Simulation summary

With rev-vdW-DF2, we obtain for InAlNBr [R3m] a formation energy from the elements of -0.18 eV atom⁻¹.
With LDA, we obtain for tetragonal K₃ZnCl₅ [I4/mcm] (remark: doubtful: it includes the strain energy of another functional's geometry) a formation energy from the elements of -2.00 eV atom⁻¹.
With LAK, we obtain for tetragonal GeSi₅ [I4̄m2] a formation energy from the elements of 0.02 eV atom⁻¹.
With PBEsol, we obtain for monoclinic Sn₂SSe₃ [C2] a formation energy from the elements of -0.28 eV atom⁻¹.
Calculations on monoclinic LuGaO₃ [C2/m] with r2SCAN+rVV10 (remark: doubtful: it includes the strain energy of another functional's geometry) yield a formation energy from the elements of -3.02 eV atom⁻¹.
Calculations on HfTa2W2C5 [Imm2] with r2SCAN yield a formation energy from the elements of -0.44 eV atom⁻¹.
Experiment gives HfSiO4 (hafnon (zircon structure), I41/amd) a formation enthalpy of -2050.6 kJ/mol (298 K, drop solution calorimetry). With PBE, we obtain for trigonal hafnium silicate [P3̄m1] a formation energy from the elements of -2.86 eV atom⁻¹.
Calculations on NaLiTe [P4/nmm] with PBE+SOC yield a formation energy from the elements of -1.00 eV atom⁻¹.
Calculations on tetragonal PbAl₂ZrO₆ [I4̄2m] with PBEsol yield a formation energy from the elements of -2.68 eV atom⁻¹.
Calculations on Ca2PbSnO6 [P4/mmm] with PBEsol yield a formation energy from the elements of -1.85 eV atom⁻¹.
Calculations on Ti5Sn3 [P63/mcm] with BLYP yield a formation energy from the elements of -0.17 eV atom⁻¹.
Calculations on orthorhombic GeSiO₄ [C222₁] with MACE-MPA-0+D3(BJ) (machine-learned potential) yield a formation energy from the elements of -2.39 eV atom⁻¹.
Experiment gives ZrTe2 (P-3m1) a formation enthalpy of -294.1 kJ/mol (powder, 298.15 K, fluorine combustion calorimetry). With PBEsol, we obtain for trigonal zirconium ditelluride [P3̄m1] (remark: doubtful: it includes the strain energy of another functional's geometry) a formation energy from the elements of -0.89 eV atom⁻¹.
Calculations on rhombohedral ScAl₂InO₆ [R3] with LDA yield a formation energy from the elements of -3.09 eV atom⁻¹.
In experiments on Nb2O5 (phase not stated), the formation enthalpy is -1939 kJ/mol (298 K). With PBEsol, we obtain for orthorhombic niobium(V) oxide [Pmmn] a formation energy from the elements of -2.73 eV atom⁻¹.
Calculations on rhombohedral SnSi₁₃ [R3] with LDA yield a formation energy from the elements of 0.03 eV atom⁻¹.
Calculations on InScAl4N6 [P3m1] with LDA (remark: doubtful: it includes the strain energy of another functional's geometry) yield a formation energy from the elements of -1.46 eV atom⁻¹.
Calculations on cubic BiFe₃F₁₂ [Im3̄m] with PBE+U yield a formation energy from the elements of -2.65 eV atom⁻¹.
With PBE, we obtain for orthorhombic In₂Al₃AsSb₄ [Imm2] a formation energy from the elements of -0.17 eV atom⁻¹.
Calculations on cubic MnRhCd₂ [Fm3̄m] with MACE-MPA-0 (machine-learned potential) yield a formation energy from the elements of 0.03 eV atom⁻¹.
With WC, we obtain for hexagonal HgCdS₂ [P6₃mc] a formation energy from the elements of -0.42 eV atom⁻¹.
With PBE, we obtain for hexagonal SbNbBi₂I₂ [P6̄m2] (remark: doubtful: it includes the strain energy of another functional's geometry) a formation energy from the elements of 0.19 eV atom⁻¹.
Calculations on monoclinic CdMnSe₂ [Cm] with MACE-MPA-0 (machine-learned potential) yield a formation energy from the elements of -0.53 eV atom⁻¹.
Calculations on trigonal Hg₆SeS₂Te₃ [P31m] with PBEsol yield a formation energy from the elements of -0.14 eV atom⁻¹.